Compound  Symmetry  System  Method  Remark  Result  observed
rock-salt SrS  Fm-3m  based on the r²SCAN-rVV10 crystal structure  r2SCAN+rVV10 with independent particles and G0W0's gap  -  ε_∞ 3.93  electronic permittivity = 4.4 (rock-salt)
L10 TiRh  -  -  r²SCAN  -  energy required to separate the solid into free neutral atoms 5.84 eV/atom  -
Cs2AgF4  Cmce  -  HSE  -  net magnetic moment μ 0.14 μB/atom  saturation moment per atom = 0.1143 μB (K2NiF4-type layered perovskite, powder, 5 K, field-magnetization scan)
wüstite (FeO)  -  at the r2SCAN+U geometry  HLE17  -  theoretical min. direct gap 1.07 eV  -
D019 LaAl3  -  -  revTPSS  -  volume 21.8 Å3/atom  -
PdCrO2 delafossite  -  -  GGA-PBE  in its own antiferromagnetic order  net magnetic moment μ 0.00 μB/atom  -
B1 NaF  -  -  revTPSS  without LO-TO splitting  maximum zone-center phonon frequency (no LO-TO splitting) 232 cm-1  highest zone-centre phonon = 250.5 cm⁻¹
Mn5Si3O12 garnet  -  -  vdW-DF-cx  -  formation enthalpy -2.09 eV/atom  -